crystal	symmetry	case	method	remark	highest zone-center phonon frequency [cm-1]	lab value
TiCo2Bi	Fm-3m	using the TiCo2Sn cell parameters	PET-OMat-S (machine-learned potential)	without LO-TO splitting	203	-
Nb2WCN2	P3m1	-	MACE-MPA-0 (machine-learned potential)	without LO-TO splitting	504	-
WCrGe2Si2	Amm2	-	MACE-MPA-0 (machine-learned potential)	without LO-TO splitting	325	-
HfPt	Pm-3m	using the HfRu cell parameters	MACE-MPA-0 (machine-learned potential)	without LO-TO splitting	111	-
HfSnO4	Cmmm	+4.5% shear, axes [010] and [001]	PET-OMat-S (machine-learned potential)	without LO-TO splitting	737	-
Sr2LaRuO6	R-3	-	DFT-PBEsol	not the ground state; without LO-TO splitting	714	-
AsSbSeTe2	R3m	-	DFT (LDA)	without LO-TO splitting	202	-
zincblende CdSe	F-43m	under biaxial strain of +2% in the (001) plane	DFT-PBEsol	without LO-TO splitting	165	unstrained CdSe (zincblende, F-43m): zone-centre TO phonon 169 cm⁻¹ (300 K)
LiCaAlF6	P312	-	PW91	without LO-TO splitting	556	-
Cd2MnZnTe4	Cm	-	MACE-MPA-0 (machine-learned potential)	without LO-TO splitting	172	-
MnCo2Pt3Ni2	P4mm	-	MACE-MPA-0 (machine-learned potential)	without LO-TO splitting	223	-
SrGaSnH	P3m1	-	DFT-PBE	without LO-TO splitting	1156	-
CaSrSn2O6	Fm-3m	-	rigid-ion Morse (force field)	without LO-TO splitting	911	-
In4PSb3	P-4m2	on the lattice of In4AsSb3	SevenNet-l3i5 (machine-learned potential)	without LO-TO splitting	291	-
TaNbSb2O10	Pm	-	PET-OMAD-S (machine-learned potential)	without LO-TO splitting	958	-
ZrSi3C4	P3m1	-	PET-OMAD-S (machine-learned potential)	without LO-TO splitting	881	-
GeO	P4/nmm	-	DFT (LDA)	without LO-TO splitting	518	-
cubic Cs3AlF6	Fm-3m	+0.5% [110] uniaxial strain	DFT-PBEsol	without LO-TO splitting	548	-
B1 InN	-	using the HfN cell parameters	DFT-PBE	without LO-TO splitting	363	InN (F-43m): highest zone-centre phonon 457 cm⁻¹ (film, Raman scattering)
Sc3InAl3N7	I4mm	-	PET-OMat-S+D3(BJ) (machine-learned potential)	without LO-TO splitting	823	-
Na3As-type Rb3As	P63/mmc	+2% biaxial strain in the (0001) plane	DFT-r2SCAN	without LO-TO splitting	105	-
hcp Ir	P63/mmc	under biaxial strain of -1% in the (0001) plane	GFN1-xTB (tight binding)	without LO-TO splitting	108	-
CaWO4	I41/a	-	PET-OMAD-S+D3(BJ) (machine-learned potential)	without LO-TO splitting	904	highest zone-centre phonon 912 cm⁻¹ (scheelite, single crystal, Raman, Ag mode)
MgCuO2	Pm	-	SevenNet-0 (machine-learned potential)	without LO-TO splitting	540	-
TiS	P-6m2	-2% [0001] uniaxial strain	DFT-PBEsol	without LO-TO splitting	398	-
CsLiMoO4	F-43m	-	PBE+U	without LO-TO splitting	896	highest zone-centre phonon 925 cm⁻¹ (single crystal, stimulated Raman scattering)
HfN	P63/mmc	+1.2% [0001] uniaxial strain	DFT-r2SCAN	without LO-TO splitting	630	-
Ga2AlBN4	Cm	-	PET-OMAD-S (machine-learned potential)	without LO-TO splitting	814	-
HfWC	P3m1	-	PET-OMAD-S (machine-learned potential)	without LO-TO splitting	636	-
Bi2NbTe3	P-3m1	-	rev-vdW-DF2	doubtful: it relaxed to a cell whose proportions differ from the given one's by over 8%; without LO-TO splitting	97	-
SiNb3C2N2	P-6m2	-	MACE-MPA-0 (machine-learned potential)	without LO-TO splitting	622	-
Ti2MoVSi4	Pmm2	-	PET-OMat-S (machine-learned potential)	without LO-TO splitting	422	-